[DFT-HSE06] Mg2Si (Fm-3m), -1.6% biaxial strain in the (001) plane: calculated minimum direct band gap = 2.693 eV; vs measured: unstrained Mg2Si (Fm-3m): smallest direct gap 2.17 eV
[DFT-PBE] wurtzite ZnO (P63mc): calculated minimum direct band gap = 0.824 eV; vs measured: band gap 3.4 eV (wurtzite, 300 K)
[HSEsol] rock-salt BaTe (Fm-3m), +2% biaxial strain in the (001) plane, other dimensions held: calculated minimum direct band gap = 2.660 eV
[GW (G₀W₀@PBE)] rock-salt CaSe (Fm-3m), -3% biaxial strain in the (001) plane, other dimensions held: calculated minimum direct band gap = 4.395 eV; vs measured: unstrained CaSe (Fm-3m): smallest direct gap 4.9 eV